Calculated properties

Compound; Space group; Case; experimental value; Method; Calculated Eg (direct) [eV]
OsSb2; Pnnm; on the r2SCAN structure; -; G₀W₀@r2SCAN, plus r2SCAN's shift by spin-orbit coupling; 1.05
cubic barium stannate; Pm3̄m, cubic; r2SCAN-optimized structure; smallest direct gap = 3.1 eV (cubic perovskite, single crystal, optical transmission); DD-r2SCANH with spin-orbit coupling; 3.94
zircon-type bismuth vanadate; -; -; -; r²SCAN; 2.88
CsBi3Se5; Pnma; on the r2SCAN+rVV10 structure; -; LC-ωPBE; 5.49